Calculated properties

Q: What does PBEsol give for NaLi3H12Si8O24 (P1) (remark: doubtful: the cell isn't fully relaxed)?
A: The volume is 10.2 Å³/atom.

Q: What does r2SCAN give for Ag3Cu2 (R-3m)?
A: The volume is 15.1 Å³/atom.

Q: What does r2SCAN give for RuCrO4 (Cmmm)?
A: The volume is 10.1 Å³/atom.

Q: What does PBEsol give for TaMo6 (R-3)?
A: The volume is 15.6 Å³/atom.

Q: What does PET-OMat-S (machine-learned potential) give for Sr3Zn3Si2Ge (R32)?
A: The volume is 24.6 Å³/atom.

Task: estimate the r2SCAN result for YLu3Sc4In2N10 (C2).
Answer: volume 12.6 Å³/atom

Task: estimate the rVV10 result for LaTlI (P-3m1).
Answer: volume 37.8 Å³/atom

Task: estimate the PBEsol result for Hf2TaMoSi2 (Pmc21).
Answer: volume 16.7 Å³/atom

Q: What does PBEsol give for Ca2Au3Al4Si2 (Cmmm)?
A: The volume is 19.3 Å³/atom.

Q: What does HSE06 give for scheelite SrWO4?
A: The volume is 14.8 Å³/atom.

Q: What does r2SCAN give for Sr3LaPd4As4 (C2/m)?
A: The volume is 23.3 Å³/atom.

Task: estimate the PET-OMAD-S (machine-learned potential) result for Sr2PdCuAs4 (Amm2).
Answer: volume 21.1 Å³/atom

Q: What does vdW-DF2 give for Nb2MoSiGe (Pmc2_1)?
A: The volume is 17.0 Å³/atom.

Q: What does r2SCAN+rVV10 give for MgZn3O4 (Cmcm)?
A: The volume is 12.2 Å³/atom.

Q: What does r2SCAN give for BaPd2Au (R-3m)?
A: The volume is 24.7 Å³/atom.

Task: estimate the PET-OMat-S (machine-learned potential) result for Zr3S (I-4).
Answer: volume 19.5 Å³/atom

Task: estimate the MACE-MPA-0 (machine-learned potential) result for RbTlLaInO4 (P2/m).
Answer: volume 18.2 Å³/atom

Task: estimate the SevenNet-l3i5+D3(BJ) (machine-learned potential) result for Si3Ge5O16 (P1).
Answer: volume 12.7 Å³/atom

Q: What does r2SCAN give for Sr2Zn3 (Cmce)?
A: The volume is 25.8 Å³/atom.

Q: What does PET-OMAD-S (machine-learned potential) give for PdAu4 (I4/m)?
A: The volume is 16.4 Å³/atom.

Task: estimate the HSEsol result for alpha-RbN3.
Answer: volume 18.2 Å³/atom

Task: estimate the PET-OMat-S (machine-learned potential) result for Sr3In2As4 (C2/m).
Answer: volume 31.1 Å³/atom

Task: estimate the HSE12s result for NbMo2Pt2Si6 (Cm).
Answer: volume 14.2 Å³/atom

Task: estimate the r2SCAN result for Cd4SeTe3 (Cm).
Answer: volume 33.6 Å³/atom

Q: What does MACE-MPA-0 (machine-learned potential) give for BaY2NiO5 (Immm) (remark: not the ground state)?
A: The volume is 14.1 Å³/atom.
As measured, it has a volume of 13.65 Å³/atom (diffraction).

Task: estimate the r2SCAN result for Fe8In (C2/m).
Answer: volume 12.8 Å³/atom

Q: What does PBEsol give for V3Ga2 (P4/mbm)?
A: The volume is 13.8 Å³/atom.

Task: estimate the r2SCAN+SOC result for YScAu2Ga2 (P-3m1).
Answer: volume 19.5 Å³/atom

Task: estimate the MACE-MPA-0 (machine-learned potential) result for Sc6In2O (Fm-3m).
Answer: volume 20.4 Å³/atom

Task: estimate the rMS-RPBEl result for SrCaRuH6 (F-43m).
Answer: volume 11.7 Å³/atom

Q: What does PBEsol give for Ti2CoGa (P4/mmm)?
A: The volume is 13.9 Å³/atom.

Q: What does r2SCAN give for ZnGa2Se4 (Fd-3m)?
A: The volume is 21.8 Å³/atom.